In the lab, unstrained AuSn4 (Aea2) shows a volume of 24.84 Å³/atom (diffraction). When η-AuSn4 [Ccce] (+0.8% strain applied along the [100] axis) is calculated with r2SCAN+SOC, the cell volume per atom is 25.5 A^3/atom.